Simulation summary

Compound  Space group  System  Functional  Calculated band gap [eV]  observed
ZrO2  P42/nmc  (100) surface, 5.4 Å film  HSE06@PBE  4.41  bulk ZrO2 (tetragonal, P42/nmc): band gap 5.8 eV
hexagonal tripotassium phosphide (K3P)  P63/mmc  (0001)-oriented surface, film thickness 5.1 Å  DFT-HSE06  0.66  -
rock-salt vanadium(IV) carbide(001) surface  Fm-3m  film thickness 16.5 Å  DFT-r2SCAN  0.00  bulk VC (NaCl type, Fm-3m): band gap 0 eV (a metal, no gap)
monoclinic Hf2ZrS6  C2/m  2D slab, 1L  PBE0@PBE  2.73  -
Sc3RuC4  Immm  -  DFT (LDA)  0.00  -
bcc indium metal  -  -  LDA+SOC  0.00  In (I4/mmm): band gap 0 eV (a metal, no gap)
tetragonal ordered LiBr0.5Cl0.5  P4/mmm  -  DFT-PBEsol  5.55  -
orthorhombic ordered Ta0.5Nb0.5P(010) surface  Pmm2  film thickness 14.9 Å  DFT-r2SCAN  0.00  -
rhombohedral ScBiAl2O6  R3  -  GW (G0W0 from PBE)  4.36  -
monoclinic Sb4Se3SI4  Pm  -  PBEsol0  2.28  -
R8 Si  R-3  (11-20) surface, 16.4 Å film, hydrogen-capped  DFT-HSE06  0.81  bulk Si (cubic, Fd-3m): band gap 1.12 eV (298 K)
hexagonal Mg5In(10-10) surface  P-62m  film thickness 4.8 Å  DFT-PBE  0.00  -